First-principles data

Calculations on orthorhombic AlGe (space group Imm2, #44) with r2SCAN meta-GGA yield a mean atomic volume of 22 Å³ per atom.
Calculations on monoclinic C10H16ClNO4 (space group P21/m, #11) with r2SCAN+rVV10 yield a mean atomic volume of 9 Å³ per atom.
With r2SCAN+rVV10, we obtain for monoclinic La6Ag2ON (space group P21/c, #14) a mean atomic volume of 26 Å³ per atom.
With r2SCAN+U, we obtain for monoclinic MgNi2(PO4)2 (space group C2/c, #15) a mean atomic volume of 11 Å³ per atom.
With r2SCAN meta-GGA, we obtain for orthorhombic LiSr3As2H (space group Pnma, #62) a mean atomic volume of 24 Å³ per atom.
With r2SCAN+U, we obtain for cubic Rb4CaPu3O12 (space group Im-3m, #229) a mean atomic volume of 16 Å³ per atom.
Calculations on tetragonal Ta4FeNi (space group P4/mcc, #124) with r2SCAN meta-GGA yield a mean atomic volume of 16 Å³ per atom.
With r2SCAN meta-GGA, we obtain for monoclinic Pb2(C2O4)Cl2 (space group C2/m, #12) a mean atomic volume of 17 Å³ per atom.
Calculations on orthorhombic Fe5Sb2 (space group Ibam, #72) with r2SCAN meta-GGA yield a mean atomic volume of 15 Å³ per atom.
Calculations on cubic Nd4MgRu (space group F-43m, #216) with r2SCAN meta-GGA yield a mean atomic volume of 29 Å³ per atom.
With r2SCAN meta-GGA, we obtain for orthorhombic Ce2GdPt3Pb3 (space group Amm2, #38) a mean atomic volume of 24 Å³ per atom.
Calculations on tetragonal Ag4Zn (space group I4/m, #87) with r2SCAN meta-GGA yield a mean atomic volume of 17 Å³ per atom.
Calculations on monoclinic LaCu2As2O4Se2 (space group C2/m, #12) with r2SCAN meta-GGA yield a mean atomic volume of 18 Å³ per atom.
With r2SCAN meta-GGA, we obtain for orthorhombic Zr3RhPd2 (space group Cmmm, #65) a mean atomic volume of 18 Å³ per atom.
Calculations on orthorhombic Y4SiCBi (space group Cmcm, #63) with r2SCAN meta-GGA yield a mean atomic volume of 25 Å³ per atom.
Calculations on Ag3Fe(CN)6 (space group P-31m) with r2SCAN meta-GGA yield a mean atomic volume of 18 Å³ per atom.
With r2SCAN meta-GGA, we obtain for orthorhombic CaMg2Zn (space group Cmcm, #63) a mean atomic volume of 24 Å³ per atom.
Calculations on orthorhombic Sc2Pt3Si2 (space group Pbam, #55) with r2SCAN meta-GGA yield a mean atomic volume of 16 Å³ per atom. Measurements on it find a volume of 15.87 Å³/atom (298 K, diffraction).
Calculations on monoclinic MoP5O15 (space group P21/m, #11) with r2SCAN+U+rVV10 yield a mean atomic volume of 14 Å³ per atom.
With r2SCAN+rVV10, we obtain for triclinic Li2SrHfCl8 (space group P-1, #2) a mean atomic volume of 26 Å³ per atom.
Calculations on cubic NbMn4Pt (space group F-43m, #216) with r2SCAN meta-GGA yield a mean atomic volume of 14 Å³ per atom.
Calculations on tetragonal LaPtGa2Al4 (space group P4/mmm, #123) with r2SCAN meta-GGA yield a mean atomic volume of 19 Å³ per atom.
With r2SCAN meta-GGA, we obtain for FeCo4Ga3 (space group R-3m) a mean atomic volume of 12 Å³ per atom.
With r2SCAN meta-GGA, we obtain for hexagonal Y8Ni (space group P-62m, #189) a mean atomic volume of 30 Å³ per atom.
Calculations on Zr2(AsO4)2(SO4) (space group Cc) with r2SCAN meta-GGA yield a mean atomic volume of 17 Å³ per atom.
Calculations on monoclinic Cu8Zn3 (space group C2/m, #12) with r2SCAN meta-GGA yield a mean atomic volume of 12 Å³ per atom.
With r2SCAN meta-GGA, we obtain for Cs2RbHg3F12 (space group C2) a mean atomic volume of 20 Å³ per atom.
Calculations on cubic ZnInF3 (space group Pm-3m, #221) with r2SCAN meta-GGA yield a mean atomic volume of 14 Å³ per atom.
With r2SCAN+U+rVV10, we obtain for monoclinic LiV3OF11 (space group P21, #4) a mean atomic volume of 12 Å³ per atom.
With r2SCAN meta-GGA, we obtain for orthorhombic La3Si (space group Cmcm, #63) a mean atomic volume of 33 Å³ per atom.
With r2SCAN meta-GGA, we obtain for hexagonal Hf2Co3Ga (space group P63/mmc, #194) a mean atomic volume of 14 Å³ per atom.
With r2SCAN meta-GGA, we obtain for cubic Pt6CuGa (space group Fm-3m, #225) a mean atomic volume of 15 Å³ per atom.